[PET-OMat-S (machine-learned potential)] Pt2Co3In3 (No. 189): cell volume per atom = 17.0 Å3/atom
[r²SCAN] TaNbC2 (No. 187), at 20 GPa: lowest zone-center optical phonon frequency (negative if imaginary) = 174.9 1/cm
[PET-OMat-S (machine-learned potential)] LiIrNiGa (No. 216), fixed MgIrNiGa cell: Voigt–Reuss–Hill shear modulus = 48.48 GPa, Young's modulus (Voigt–Reuss–Hill average) = 123.8 GPa, C11 = 130.3 GPa, C12 = 73.59 GPa, C44 = 69.41 GPa, Poisson's ratio (Voigt–Reuss–Hill average) = 0.277
[r²SCAN] IrSbTe (No. 198), +2% (111) biaxial strain, out-of-plane dimension fixed: hole effective mass (harmonic mean over directions) = 0.291 m0, E_strained − E_unstrained = 16.64 meV/atom, ⟨σ∥⟩ (tension positive) = 5.695 GPa
[vdW-DF-C09] NiCo2Ge2 (No. 127), at 10 GPa: density of states within about 0.2 eV of the Fermi energy = 0.665 states/eV per atom
[SevenNet-l3i5+D3(BJ) (machine-learned potential)] C4Cl3CoO4Ge (No. 146), at 1.5 GPa (remark: without LO-TO splitting): highest phonon wavenumber at q = 0 (without LO–TO splitting) = 2111 1/cm
[HSE06+D3] NO2 (No. 2), at 3 GPa: a = 3.819 Å, lattice constant b = 3.779 Å, lattice parameter c = 4.934 Å, crystallographic density Dx = 2.252 g cm⁻³, mean nearest-neighbor separation = 1.187 Å, shortest O–neighbor distance in the first coordination shell = 1.187 Å; vs measured: NO2 (solid, Im-3) at ambient pressure: density = 1.979 g/cm³ (78 K)
[GFN1-xTB (tight binding)] TiMoS3Se (No. 160) (remark: doubtful: it relaxed to a cell whose proportions differ from the given one's by over 8%): cell volume per atom = 17.9 Å3/atom
[GGA-PBEsol] TiSSe, freestanding sheet: lowest zone-center optical phonon frequency (negative if imaginary) = 140.0 1/cm
[RPA@r²SCAN] V4Mo (No. 166): formation energy per atom = -0.07 eV per atom
[PET-MAD-S 1.6 (machine-learned potential)] PdZrF6 (No. 148), at 6 GPa: cell volume per atom = 12.8 Å3/atom
[r²SCAN] In3N2Sb (P31m), -1% uniaxial strain along [0001]: a = 6.772 Å, lattice parameter c = 6.313 Å, crystallographic density Dx = 6.547 g cm⁻³, mean nearest-neighbor separation = 2.282 Å, shortest N–neighbor distance in the first coordination shell = 2.135 Å, longest N–neighbour distance in the first coordination sphere = 2.345 Å
[DD-RSH-CAM] KSbI4 (C2/m), +0.75% biaxial strain in the (100) plane: calculated minimum direct band gap = 2.744 eV
[HSE] La3Ga5SnO14 (P321): cell volume per atom = 13.3 Å3/atom; vs measured: volume = 13.19 Å³/atom (diffraction)
[PET-MAD-S 1.6+D3(BJ) (machine-learned potential)] C4H4BI3N2 (No. 2): Voigt–Reuss–Hill shear modulus = 6.46 GPa, Young's modulus (Voigt–Reuss–Hill average) = 16.03 GPa, Poisson's ratio (Voigt–Reuss–Hill average) = 0.241
[HSE] Sc2Al3BN6 (No. 146), biaxially strained by +1% in the (0001) plane: calculated minimum direct band gap = 4.620 eV
[GGA-PBEsol] Mg2LaAu2Ga2 (R-3m), on the lattice of Mg2HfAu2Ga2: calculated band gap = 0.00 eV
[r²SCAN] CdAl2O4 (No. 74), fixed CdFe2O4 cell: bulk modulus B0 = 129 GPa
[r²SCAN] RhRu7 (No. 225): crystallographic density Dx = 12.41 g cm⁻³, mean nearest-neighbor separation = 2.677 Å, a = 7.570 Å, mean bond length between the Ru site and its 12 nearest neighbours = 2.677 Å
[rev-vdW-DF2] WTaS4 (No. 187): density of states within about 0.2 eV of the Fermi energy = 0.411 states/eV per atom, Voigt–Reuss–Hill shear modulus = 35.20 GPa, Young's modulus (Voigt–Reuss–Hill average) = 87.78 GPa, C11 = 215.5 GPa, C12 = 61.28 GPa, C13 = 9.04 GPa
[r²SCAN] AlSiO3 (No. 162), biaxially strained by +0.5% in the (0001) plane: cell volume per atom = 10.8 Å3/atom
[PET-MAD-S 1.6+D3(BJ) (machine-learned potential)] rhombohedral Bi2Te3 (No. 166): cell volume per atom = 35.0 Å3/atom; vs measured: volume = 33.95 Å³/atom (diffraction)
[PBEsol0] CsK2TlCl4 (P2/m), +1.5% biaxial strain in the (010) plane, other dimensions held: calculated band gap = 5.60 eV
[r²SCAN+D3(BJ)] WCl3Br (C2/m), at 1 GPa: a = 11.81 Å, lattice constant b = 6.574 Å, lattice parameter c = 7.924 Å, crystallographic density Dx = 5.271 g cm⁻³, mean nearest-neighbor separation = 2.376 Å, shortest Br–neighbor distance in the first coordination shell = 2.645 Å
[HSE] CaMnCl5 (No. 15): net spin moment = 0.57 μ_B/atom
[N12] LaCoSnN (No. 129) (remark: doubtful): formation energy per atom = -0.57 eV per atom
[r²SCAN] CuSiAsS (No. 160): hole effective mass (harmonic mean over directions) = 0.381 m0, median energy of optical transitions = 4.370 eV
[GGA-PBEsol] D8m W5Si3, at 6 GPa: density of states within about 0.4 eV of the Fermi energy = 0.549 states/eV per atom
[r²SCAN] FeCo2Sn (P4/mmm), -1.6% biaxial strain in the (001) plane: density of states within about 0.2 eV of the Fermi energy = 0.276 states/eV per atom, Fermi-surface average of vF = 6.049 10⁵ m/s, spin polarization near the Fermi level = 7.16 %, max. atomic spin moment ms = 3.135 μB, E_strained − E_unstrained = 5.391 meV/atom, ⟨σ∥⟩ (tension positive) = -3.832 GPa
[optPBE-vdW] ZrNb2SiC4 (No. 160): density of states within about 0.2 eV of the Fermi energy = 0.212 states/eV per atom
[AM05] CsNa2As (No. 160): cell volume per atom = 36.5 Å3/atom
[r²SCAN+SOC] TiNb2WCo2 (No. 107): density of states within about 0.4 eV of the Fermi energy = 1.042 states/eV per atom